## BiSb [Cmc21]
r²SCAN+D4 results
cell volume per atom: 33.6 Å^3/atom

## K2FeBeH6 [P-3m1]
r2SCAN results
cell volume per atom: 11.2 Å^3/atom

## LaBS₃ [Pna2₁]
PBE results
cell volume per atom: 22.5 Å^3/atom

## MgNiMn2F8 [P2]
PBE results
cell volume per atom: 12.3 Å^3/atom

## α-MgSO₄
HSE06 results
cell volume per atom: 11.2 Å^3/atom
observed: volume 10.96 Å³/atom (4 K, diffraction)

## OsZrSb [F-43m]
PBE results
cell volume per atom: 21.6 Å^3/atom

## FeCsF₄ [P4/mmm]
r2SCAN results
cell volume per atom: 16.8 Å^3/atom

## Ba2CuO4 [I4/mmm]
r²SCAN+rVV10 results
cell volume per atom: 14.6 Å^3/atom